Computed values

OFR2 predicts that spinel MnCr2S4 (Fd-3m) has a spin contribution to the Mn magnetic moment of 3.90 Bohr magnetons and a spin contribution to the Cr magnetic moment of 2.53 Bohr magnetons. As measured, MnCr2S4 (Fd-3m) has an ordered moment of 4.7 μB (powder, for Mn, 4.2 K, neutron diffraction) and an ordered moment of 3 μB (for Cr, at 4.2 K, by neutron diffraction).